DFT results

At the vdW-DF-C09 level, LaPtAu2 (I4/mmm) (remark: without LO-TO splitting) shows a highest optical phonon frequency at Γ of 162 1/cm.
At the r2SCAN meta-GGA level, NaBaLaI₆ (P3, no. 143) (remark: without LO-TO splitting) shows a highest optical phonon frequency at Γ of 105 1/cm.
At the DFT (PBEsol) level, SrAgSn₃ (I4mm, no. 107) (remark: without LO-TO splitting) shows a highest optical phonon frequency at Γ of 178 1/cm.
At the PET-OMat-S (machine-learned potential) level, LaAlO₃ (Imma, no. 74) (remark: without LO-TO splitting) shows a highest optical phonon frequency at Γ of 728 1/cm.
At the rVV10 level, Hf₃TaSe₆Te₂ (P2/m, no. 10) (remark: without LO-TO splitting) shows a highest optical phonon frequency at Γ of 217 1/cm.
At the DFT-LDA level, AlGe2Sb (I-42d) (remark: without LO-TO splitting) shows a highest optical phonon frequency at Γ of 371 1/cm.
At the GAM level, ordered Li₀.₅K₁.₅S (P4̄m2, no. 115) (remark: without LO-TO splitting) shows a highest optical phonon frequency at Γ of 253 1/cm.
According to HSE06 hybrid DFT, Hf₂Ge (I4/mcm, no. 140) (+4.5% shear, axes [001] and [110]) (remark: without LO-TO splitting) has a highest optical phonon frequency at Γ of 253 1/cm.
At the CHGNet 0.3.0+D3(BJ) (machine-learned potential) level, δ-GaSe (+2% [112̄0] uniaxial strain, lateral dimensions fixed) (remark: without LO-TO splitting) shows a highest optical phonon frequency at Γ of 195 1/cm. Experimentally, unstrained GaSe (ε, P-6m2) has a highest zone-centre phonon of 307.8 cm⁻¹ (298 K, A1' mode, Raman).
According to DFT (PBEsol), Mo3NbN4 (I4/mmm) (remark: without LO-TO splitting) has a highest optical phonon frequency at Γ of 582 1/cm.
According to PET-MAD-S 1.6 (machine-learned potential), Mo3Rh2Cu3 (Amm2) (remark: doubtful: it relaxed to a cell whose proportions differ from the given one's by over 8%; without LO-TO splitting) has a highest optical phonon frequency at Γ of 234 1/cm.
At the DFT (PBEsol) level, wolframite InTaO₄ (P2/c, no. 13) (-1% uniaxial deformation along [010]) (remark: without LO-TO splitting) shows a highest optical phonon frequency at Γ of 805 1/cm. Measurements on unstrained InTaO4 (P2/c) find a highest zone-centre phonon of 829 cm⁻¹ (powder, Raman scattering).